Simulation summary

When chalcopyrite AgAlS2 (I-42d) is calculated with HSE06, the formation energy is -0.89 eV/atom.
When ordered Mg0.5Zn0.5S (No. 160) is calculated with PBEsol, the lowest optical-branch frequency at the BZ center (negative for an imaginary mode) is 72.15 cm^-1, the mean phonon thermal conductivity κph at a temperature of 300 K is 15.23 W/(m·K), the 300 K lattice thermal conductivity (LTC) transverse to the c axis is 16.43 W/(m·K) and the average κL at room temperature (isotopically pure) is 15.85 W/(m·K).
We ran PBEsol on SrNiBr6 (No. 166) and found that its C33 is 62.15 GPa, its C44 is 20.68 GPa, its Poisson's ratio νH in the Hill approximation is 0.265, its longitudinal sound velocity vl (polycrystalline) is 2.506 km s⁻¹, its polycrystalline shear wave velocity is 1.417 km s⁻¹ and its Debye temperature derived from elastic moduli is 154.3 K.
We ran HISS+SOC on ordered AgZnInTe0.5Se2.5 (No. 1) and found that its calculated minimum vertical band gap is 1.314 eV.
We ran PBEsol on NaGaH (R-3m) and found that its C44 is 16.52 GPa, its Poisson's ratio νH in the Hill approximation is 0.213, its longitudinal sound velocity vl (polycrystalline) is 4.433 km s⁻¹, its polycrystalline shear wave velocity is 2.675 km s⁻¹ and its Debye temperature derived from elastic moduli is 342.6 K.
When ordered Hg0.75Mg0.25Se0.25Te0.75 (No. 25) is calculated with MN15, the calculated band-gap energy is 1.44 eV.
When Ba6HfO8 (No. 225) is calculated with r2SCAN, the lattice parameter a is 10.76 Å, the theoretical density is 6.025 g/cm3, the avg. NN distance rNN is 2.435 Å, the shortest Ba–neighbor distance in the first coordination shell is 2.690 Å and the distance from barium to the furthest atom in its first coordination sphere is 2.745 Å.
When silicon diselenide (SiSe2) (No. 122) (at 3 GPa) is calculated with PET-OMAD-S (machine-learned potential), the lowest optical-branch frequency at the BZ center (negative for an imaginary mode) is 77.22 cm^-1, the mean phonon thermal conductivity κph at a temperature of 300 K is 4.564 W/(m·K), the 300 K lattice thermal conductivity (LTC) transverse to the c axis is 3.863 W/(m·K), the κph ∥ c at room temperature is 5.966 W/(m·K) and the average κL at room temperature (isotopically pure) is 4.762 W/(m·K).
We ran PBEsol on NbRh2 (No. 63) and found that its lowest optical-branch frequency at the BZ center (negative for an imaginary mode) is 92.26 cm^-1.
When Cu2HfAs2 (No. 164) is calculated with PET-OMat-S (machine-learned potential), the formation energy is -0.39 eV/atom.
We ran PBEsol on sinoite (disilicon dinitride oxide) and found that its calculated band-gap energy is 4.94 eV.
When MgLi2SiSSe3 (No. 8) is calculated with HSE06, the calculated minimum vertical band gap is 3.580 eV.
We ran r2SCAN on ZrTaB4 (No. 191) (1 + 1 superlattice) and found that its V/N is 9.6 A^3/atom.
We ran optB88-vdW on TaNbSi (Fmmm) and found that its V/N is 16.4 A^3/atom.
We ran optB88-vdW on ordered Ge0.75Sn0.25 (No. 115) and found that its V/N is 27.3 A^3/atom.
When SrMg3La2 (No. 123) is calculated with HSE06, the density of states within about 0.2 eV of the Fermi energy is 0.767 states/eV per atom.
We ran HSE06 on CaC2-II (C2/c) and found that its calculated minimum vertical band gap is 3.987 eV.
When CaAg4P2 (Cmmm) (+1.6% biaxial strain in the (001) plane, other dimensions held) is calculated with LDA, the density of states within about 0.2 eV of the Fermi energy is 0.276 states/eV per atom.
When Sr2AuP (No. 160) is calculated with PBEsol, the V/N is 30.5 A^3/atom.
When ordered SnPtS3Te0.5Se0.5 (No. 8) is calculated with OFR2 (remark: doubtful: it includes the strain energy of another functional's geometry), the alloy formation enthalpy from the P3m1 parent compounds SnPtS3Se and SnPtS3Te is -1.263 meV/atom.
We ran PBEsol+DMFT on AlB2-type CrB2 (P6/mmm) (+1.5% biaxial strain in the (11-20) plane) and found that its maximum long-time d-shell magnetic moment in the paramagnetic phase is 1.143 μ_B, its largest instantaneous d-shell moment m_inst is 2.195 μ_B and its quasiparticle mass enhancement is 2.807.
We ran PET-MAD-S 1.6 (machine-learned potential) on scheelite-type zirconium germanate (+1.5% biaxial strain in the (001) plane) and found that its V/N is 10.6 A^3/atom. As measured, unstrained ZrGeO4 (I41/a) has a volume of 10.41 Å³/atom (diffraction).
When Ge7STe6 (No. 166) is calculated with optB88-vdW (remark: doubtful: the gap is so narrow that the bands may be inverted), the mh* (harmonic average over directions) is 0.020 m₀.
When TaNb5As2P4 (No. 44) is calculated with optB88-vdW (remark: doubtful: it includes the strain energy of another functional's geometry), the formation energy is -0.87 eV/atom.
We ran mBEEF on Ag2Sb2Se3S3 (Cm) and found that its formation energy is 0.02 eV/atom.
We ran rSCAN on HfTiRu2 (Fm-3m) (+2.4% biaxial strain in the (001) plane, other dimensions held) and found that its density of states within about 0.2 eV of the Fermi energy is 0.197 states/eV per atom.
We ran r2SCAN on V7Ru (No. 229) and found that its V/N is 13.2 A^3/atom.
When HfNb5Pd2 (Immm) (-2% biaxial strain in the (100) plane) is calculated with HSE06, the V/N is 17.3 A^3/atom.
When NaAg4Cl5 (No. 139) (+1.5% uniaxial strain along [001]) is calculated with HSE06, the lattice parameter a is 3.948 Å, the c lattice constant is 28.46 Å, the theoretical density is 4.729 g/cm3, the avg. NN distance rNN is 2.792 Å, the shortest Na–neighbor distance in the first coordination shell is 2.791 Å and the distance from sodium to the furthest atom in its first coordination sphere is 2.863 Å.
We ran PBEsol on Pt6SnPb5 (No. 155) and found that its longitudinal sound velocity vl (polycrystalline) is 3.311 km s⁻¹, its polycrystalline shear wave velocity is 1.518 km s⁻¹ and its Debye temperature derived from elastic moduli is 182.9 K.
We ran HSE06+D3(BJ) on Sb4O2S2TeSe (No. 8) (+2% uniaxial strain along [010]) and found that its calculated minimum vertical band gap is 1.392 eV.
When low-pressure magnesium boron nitride (+3% uniaxial strain along [1-100], other dimensions held) is calculated with SCAN0, the calculated band-gap energy is 3.18 eV.